First-principles data

Task: estimate the PBE result for a sheet of SnO.
Answer: ionization potential 5.46 eV

Q: What does LDA give for CoAg [R-3m]?
A: The volume is 13.2 Å³/atom.

Q: What does MACE-MPA-0 (machine-learned potential) give for tetragonal HfZrSi₂O₈ [P4̄m2]?
A: The volume is 10.7 Å³/atom.

Q: What does PBE give for orthorhombic WMo [Cmmm] (under biaxial strain of -3.6% in the (001) plane)?
A: The lattice constant a is 3.061 Å, the lattice constant b is 4.339 Å, the lattice constant c is 4.624 Å, the density is 15.13 g/cm³, the mean distance to the nearest neighbour is 2.655 Å and the shortest distance from Mo to its first shell of neighbours is 2.655 Å.

Task: estimate the PET-OMAD-S (machine-learned potential) result for trigonal NbMoS₂Se₂ [P3m1] (remark: doubtful: it includes the strain energy of another functional's geometry).
Answer: formation energy -0.91 eV/atom

Q: What does LAK give for cubic SnSi₂ [Fm3̄m]?
A: The volume is 23.3 Å³/atom.

Task: estimate the PBE+U result for Na3Ni3MnO8 [R-3m].
Answer: volume 11.0 Å³/atom

Q: What does PBE give for rhombohedral LuAl₃O₆ [R3]?
A: The volume is 9.8 Å³/atom.

Q: What does rVV10 give for W [Im-3m] (-4.5% biaxial strain in the (001) plane)?
A: The volume is 15.6 Å³/atom.
In the lab, unstrained W (Im-3m) shows a volume of 15.85 Å³/atom (diffraction).

Task: estimate the r²SCAN result for orthorhombic CrTaO₄ [Pmn2₁] (without spin polarization) (remark: doubtful: it includes the strain energy of another functional's geometry).
Answer: energy relative to the ferromagnetic start 1935 meV per Cr atom

Q: What does PBEsol give for monoclinic IrRhCo₂ [Cm] (-2% axial strain in the [010] direction)?
A: The magnetic moment is 0.56 μB/atom.

Q: What does PBE give for orthorhombic GaAlN₂ [Pmc2₁]?
A: The volume is 11.2 Å³/atom.

Q: What does PBEsol+D3 give for tetragonal Cs₂SbCl₆ [I4₁/amd] (under biaxial strain of -1.5% in the (100) plane)?
A: The calculated band gap is 0.00 eV.

Task: estimate the LDA result for rhombohedral FePd [R3̄m].
Answer: density of states within about 0.2 eV of the Fermi level 0.865 states/eV per atom, mean Fermi velocity 3.882 10⁵ m/s, spin polarisation near the Fermi level -64.97 % and largest spin moment on one atom 2.779 μB
As measured, FePd (P4/mmm) has an ordered moment of 3.01 μB (for Fe, extrapolated from room temperature to 0 K, by neutron diffraction).

Task: estimate the r²SCAN result for tetragonal Hf₂Ni [I4/mcm].
Answer: density of states within about 0.2 eV of the Fermi level 0.832 states/eV per atom

Q: What does PBEsol give for Fe2IrGa [Fm-3m]?
A: The magnetic moment is 1.28 μB/atom.